First-principles data

silver (Ag) | PET-OMAD-S (machine-learned potential) | volume 16.6 A^3/atom; vs experimental value: volume = 17.06 Å³/atom (diffraction)
LiMg2Ag3 (space group P-3m1) | DFT (LDA) | volume 16.2 A^3/atom